First-principles data

Q: What does MN15-L give for rutile VO2 (space group P4_2/mnm, tetragonal) (under uniaxial strain of -2.25% in the [110] direction, other dimensions fixed)?
A: The D(E) averaged from about 0.2 eV below to about 0.2 eV above EF is 0.406 states/eV per atom, the spin polarisation in the vicinity of the Fermi level is 100 % and the largest atomic spin magnetic moment is 1.265 μB.

Task: estimate the r2SCAN meta-GGA result for Fe6CoSi (space group P4/mmm) (+1% biaxial strain in the (110) plane).
Answer: net spin moment 2.06 Bohr magnetons per atom

Task: estimate the MACE-MPA-0 (machine-learned potential) result for CsPdBr3 (space group P6_3/mmc, hexagonal).
Answer: atomic volume 33.4 Å^3/atom

Task: estimate the r2SCAN+D3(BJ) result for C10H10Fe (space group P2_1/c, monoclinic) (pressurized to 2 GPa).
Answer: lattice constant a 5.429 Å, b 7.765 Å, length of lattice vector c 9.443 Å, ρ 1.869 g/cc, mean nearest-neighbour (NN) spacing 1.122 Å and d_min(Fe–first shell) 2.022 Å

Task: estimate the RPA@r2SCAN result for Nb4VRu5 (space group P4/mmm, tetragonal).
Answer: formation enthalpy -0.22 eV atom⁻¹

Task: estimate the TASK result for ZnAl4As4S (space group R3m) (-3.6% biaxial strain in the (0001) plane, other dimensions held).
Answer: harmonic average of the effective mass of holes over crystal directions 0.399 mₑ

Task: estimate the PBEsol+SOC result for Cd2SSe (space group P3m1, trigonal).
Answer: electron band mass 0.08 mₑ

Task: estimate the HSE06 hybrid DFT result for Cd5SSeTe3 (space group R3m, rhombohedral) ((0001) in-plane biaxial strain of +1.5%).
Answer: out-of-plane strain normal to (0001) -1.153 %

Q: What does TM give for LaFe4Al8 (space group I4/mmm, tetragonal) ((001) in-plane biaxial strain of -2.25%)?
A: The net spin moment is 0.44 Bohr magnetons per atom.

Task: estimate the BEEF-vdW result for Mo2Se3Te (space group P-1) (P-1 order with 46% unlike pairs) (remark: doubtful: it includes the strain energy of another functional's geometry).
Answer: relative energy E_rel (reference: Pm ordering) 35.76 meV/atom

In experiments on CuBiW2O8 (P1), the band gap is 1.97 eV (powder, band-edge photoluminescence).
Task: estimate the HSE06 hybrid DFT result for CuBiW2O8 (space group P1, triclinic).
Answer: calculated band-gap energy 2.19 eV

Task: estimate the DFT (PBEsol) result for Ni3In2 (space group P-3m1, trigonal).
Answer: formation enthalpy -0.04 eV atom⁻¹